Calculated properties

DFT-PBEsol run on ZnSiN2 in P3m1, No. 156 finished: hole mass (harmonic mean over directions) = 0.622 m_e, shear modulus (Hill average) = 94.31 GPa, Young's modulus (Hill average) = 241.6 GPa, elastic constant C11 = 319.3 GPa, elastic constant C12 = 125.3 GPa
DFT-PBEsol run on ordered ZnS0.5Se0.5 in P-4m2, No. 115 finished: volume = 21 Å³ per atom
DFT-PBE run on Mn2FeGe in Ama2, No. 40, -3% uniaxial strain parallel to [001] finished: calculated band gap = 0.0 eV
r2SCAN+D3(BJ) run on α-Bi2Pd in C2/m, No. 12, initialized in the C2/m phase finished: energy of formation = -0.2 eV per atom
WC run on vacancy-ordered double perovskite Cs2PtCl6, under biaxial strain of +1.5% in the (001) plane, other dimensions fixed finished: calculated smallest direct gap = 2.016 eV [lab value: unstrained Cs2PtCl6 (Fm-3m): optical gap 2.16 eV (powder)]
DFT-r2SCAN run on ordered Na2Mo0.5W0.5O4 in F-43m, No. 216, +2.4% uniaxial strain parallel to [110] finished: volume = 13 Å³ per atom
DFT-PBEsol run on MoGaAs in I4mm, No. 107, biaxially strained by -0.8% in the (110) plane finished: volume = 15 Å³ per atom
DFT-PBEsol run on PtSe2, freestanding sheet, uniaxial strain εyy = +2.4%, y in-plane and ⊥ shortest lattice vector finished: energy relative to the unstrained cell = 4.817 meV/atom, uniaxial stress, positive in tension = 1.655 N/m